Ba2RbP5O15 [Pc, No. 7] by revPBE+D3 → theoretical band gap Eg 5.47 eV
Cs2AgVS4 [Fddd], on the r2SCAN+rVV10 structure by G₀W₀@r²SCAN → theoretical band gap Eg 2.89 eV
K3CdB5O10 [P21/c] by B3LYP (remark: it relaxed far from the starting structure) → theoretical band gap Eg 5.51 eV
Bi4Si3O12 [I-43d] by RPBE → theoretical band gap Eg 3.92 eV [measured: optical gap = 4.35 eV (single crystal, transmission cut-off wavelength)]
Sn2SrSe4 [Fdd2, No. 43], on the r2SCAN+rVV10 structure by HSE06 (remark: it relaxed far from the starting structure) → theoretical band gap Eg 1.90 eV
In4P6S18 [P2_1/c, No. 14] by r2SCAN → theoretical band gap Eg 1.89 eV
ZnIn2Te4 [I-4], on the r2SCAN+rVV10 structure by G₀W₀@r²SCAN → theoretical band gap Eg 1.96 eV [measured: band gap = 1.4 eV (indirect, photoconductivity)]
Mg2Si [Fm-3m], on the r2SCAN structure by LAK → theoretical band gap Eg 0.86 eV [measured: band gap = 0.78 eV (0 K)]